Calculated properties

formula, symmetry, system, experiment, method, remark, net magnetic moment [μB/atom]
wolframite-type WNiO4, -, -1.5% (100) biaxial strain, -, vdW-DF2, not the ground state, 0.33
Cs2KMoCl6, Fm-3m, -, -, PBEsol+SOC, -, 0.30
monoclinic Al4Fe6MnHf, "C2/m, #12", -, -, PBEsol, doubtful, 0.34
trigonal Ga2NiRh3, "P-3m1, #164", shear strain of +1.5% between the [0001] and [11-20] directions, -, r2SCAN, doubtful: two programs disagree under PBEsol, 0.30
cubic Co4CuNb, "F-43m, #216", -, -, SOGGA, -, 0.46
orthorhombic CuVNb2, "Ama2, #40", -, -, PBEsol, -, 0.17
VFeO3, R3, -, "VFeO3 (phase not stated): saturation moment per atom = 0.03 μB (4.2 K, at 11 kG, weak net moment, vibrating coil magnetometer)", WC, -, 0.23
tetragonal GaMn3, -, -, "saturation moment per atom = 0.25 μB (tetragonal D0_22, approximate value)", PBEsol+SOC, -, 0.46
L10 NiFe, P4/mmm, "+1.5% biaxial strain in the (110) plane, other dimensions held", "unstrained Fe0.5Ni0.5 (alloy, Fm-3m): saturation moment per atom = 1.65 μB (magnetisation)", r2SCAN, -, 1.79
trigonal Al3Fe2, "P-3m1, #164", -, -, PBEsol, -, 0.00
monoclinic GaV3O8, "Cm, #8", -1.2% axial strain in the [010] direction, -, mBEEF, -, 0.17
MnCo2InGa2, I4/mmm, -, -, PBEsol, -, 0.44
monoclinic SnVSSe3, "Cm, #8", -, -, r²SCAN+D3(BJ), -, 0.17
orthorhombic Ni4CoMn, "Pmmm, #47", -, -, MS-PBEl, -, 1.33
hexagonal VLiI3, "P6_3/mmc, #194", -, -, HSE06, not the ground state, 0.60
orthorhombic SnFe9Si2, "Immm, #71", -, -, PBEsol, -, 1.27
cubic CuMoFr2I6, "Fm-3m, #225", P = 0.5 GPa, -, r²SCAN+rVV10, not the ground state, 0.30
paramontroseite VO2, "Pnma, #62", -, -, r²SCAN+rVV10, -, 0.33
tetragonal Al2FeMn, "P4/mmm, #123", "+2% biaxial strain in (100), no Poisson relaxation", "unstrained Al2FeMn (alloy, Pm-3m): saturation moment per atom = 0.4725 μB (5 K, vibrating sample magnetometry)", LDA (VWN), -, 0.59
trigonal PtMoS2Te2, "P3m1, #156", -, -, r²SCAN+rVV10, -, 0.38
orthorhombic CuSiO3, "Pmma, #51", -0.5% (001) biaxial strain, -, LDA, not the ground state, 0.20
monoclinic Pt2FeZr, "C2/m, #12", -, -, r2SCAN, -, 0.51
monoclinic PtPdFe2Mn2, "P2/m, #10", with the lattice vectors of Mn2Fe2PdNi, -, PBEsol+SOC, -, 2.09
inverse Heusler CoFe2Si, "F-43m, #216", "+1.5% biaxial strain in (001), no Poisson relaxation", "unstrained CoFe2Si (F-43m): saturation moment per atom = 1.22 μB (polycrystal, 5 K, SQUID magnetometry at 5 T)", HISS, "doubtful: the run may have ended in a false, metastable or unconverged electronic or spin state", 1.82